Calculated properties

Compound & Symmetry & Theory & C$_{12}$ [GPa] & C$_{44}$ [GPa] & Largest atomic spin magnetic moment [μ_B] & Voigt-Reuss-Hill Poisson ratio ν$_{VRH}$ & Longitudinal acoustic velocity (polycrystalline average) [km/s] & Speed of sound (shear waves, polycrystal) [km/s] & measured \\
\hline
L12 Ni3Fe & Pm-3m & r2SCAN & 167.3 & 148.2 & 3.158 & 0.282 & 6.351 & 3.497 & C12 = 148 GPa (298 K), C44 = 123 GPa (rectangular parallelepiped resonance), ordered moment = 2.99 μB (Cu3Au type, for Fe, ordered state) \\